First-principles data

* tetragonal La2Ni2In (space group P4/mbm): MACE-MPA-0 (machine-learned potential) atomic volume 22.8 Å³ per atom
* tetragonal gallium(III) phosphate (space group I-4): PBEsol calculated max. energy gap near EF 4.799 eV, calculated electronic gap between occupied and empty levels 4.799 eV; vs experiment: GaPO4 (P3121): band gap = 7.1 eV
* trigonal Al2AsP (space group P3m1), neutral P vacancy defect, 36-site supercell, all Δμ = 0 relative to the elemental phases: PBEsol (remark: doubtful: it includes the strain energy of another functional's geometry) formation energy E_f 4.07 eV
* trigonal MoTaS2Se2 (space group P3m1), Sb dopant on a S site (next to 3 Ta), 1 out of 8: rev-vdW-DF2 average DOS within approximately ±0.4 eV of the Fermi level 0.365 states/eV per atom